First-principles data

Mn2Fe5Co (space group #38); revPBE; net magnetic moment μ: 1.93 Bohr magnetons per atom
FePtNi2 (space group #47); LDA; D(E) averaged from about 0.2 eV below to about 0.2 eV above EF: 1.134 states/eV per atom; average vF: 2.544 10⁵ m/s; spin polarization around the Fermi energy: -48.27 %; largest on-site spin moment: 2.685 μ_B
Ti3PtSi4 (space group Pm); PET-OMat-S (machine-learned potential); volume per atom: 15.0 A^3/atom
molybdic oxide (MoO3), ultrathin sheet, both in-plane lattice constants changed by -1%; LDA; VBM depth below vacuum: 8.72 eV
TaNbN2 (space group #7); PBEsol; average N-site bond length (6 nearest neighbors): 2.219 angstrom
NaBaTiBiO6 (space group F-43m), at 12 GPa; PBE+U; electron band mass: 0.37 m₀
Na2InAl (space group F-43m), on the lattice of Na2InGa; SevenNet-l3i5 (machine-learned potential); Voigt–Reuss–Hill shear modulus: 8.02 GPa; E_VRH: 21.93 GPa; elastic stiffness c11: 32.71 GPa; elastic stiffness c12: 25.09 GPa; elastic stiffness c44: 13.13 GPa; Voigt-Reuss-Hill Poisson ratio ν_VRH: 0.368
KScHf2O6 (space group Amm2); SevenNet-l3i5 (machine-learned potential); volume per atom: 14.0 A^3/atom
SrBaTi2O6 (space group #225); PW91; E_form: -3.40 eV atom⁻¹
DyNi3Au2 (space group #191); PBE (remark: 4f levels left out); theoretical Eg sampled on the k-grid (possibly larger than the full-zone gap, set to 0 when less than 0.1 eV): 0.00 eV
VNiSi (space group #216); PET-OMat-S (machine-learned potential); bulk modulus K: 158 GPa
Pb3HfTi2O9 (space group Cmmm); PBE0; theoretical electronic band gap: 4.00 eV
Re2OsB2 (space group #127); r2SCAN; D_calc: 17.66 g/cc; nearest-neighbor distance averaged over all atoms: 2.140 angstrom; a-axis length: 5.460 angstrom; unit-cell parameter c: 3.686 angstrom; average Os-site bond length (4 nearest neighbors): 2.185 angstrom
Cu10Hg2Sb4S13 (space group #121); PBEsol (remark: doubtful: the gap is so narrow that the bands may be crossed or inverted); theoretical electronic band gap: 0.09 eV
VMo2N3 (space group #187), biaxial ε∥ = +1.6%, (11-20) plane; PET-OMat-S (machine-learned potential); volume per atom: 9.8 A^3/atom
AgCuAl2 (space group #160); EAM (force field) (remark: doubtful: it relaxed to a cell whose proportions differ from the given one's by over 8%); volume per atom: 15.7 A^3/atom
PtSSe, ultrathin sheet, both in-plane lattice constants changed by -1.5%; LDA; electron affinity χ: 4.60 eV
cotunnite-type strontium dihydride; PBEsol; D_calc: 3.471 g/cc; nearest-neighbor distance averaged over all atoms: 2.449 angstrom; a-axis length: 6.247 angstrom; b lattice parameter: 3.812 angstrom; unit-cell parameter c: 7.201 angstrom; average Sr-site bond length (9 nearest neighbors): 2.558 angstrom [measured: density 3.269 g/cm³ (orthorhombic), a = 6.361, b = 3.857, c = 7.303 Å (293 K, diffraction, on the paper's own axes)]
TaNbO5 (space group #8); GW (G0W0@PBE); theoretical electronic band gap: 3.77 eV
Sn2SSe, sheet, +3.2% uniaxial strain in its plane, at right angles to a shortest lattice vector; PBE; a-axis length: 4.088 angstrom; b lattice parameter: 4.612 angstrom; nearest-neighbor distance averaged over all atoms: 2.677 angstrom; height difference Δz between the highest and lowest atoms: 8.445 angstrom; d_min(S–first shell): 2.618 angstrom; maximum distance from S to its first-shell neighbors: 2.696 angstrom
Mn2FePd3 (space group #65); LDA; maximum distance from Fe to its first-shell neighbors: 2.675 angstrom
antiperovskite Mn3AlN; PBEsol; volume per atom: 10.3 A^3/atom
GeSi3O8 (space group Immm); PBEsol; electron band mass: 0.42 m₀
WMoS4 (space group #187); HSE06@PBE; theoretical electronic band gap: 1.40 eV [measured: WMoS4 (alloy, P63/mmc): band gap 1.4 eV (photoluminescence at ambient conditions)]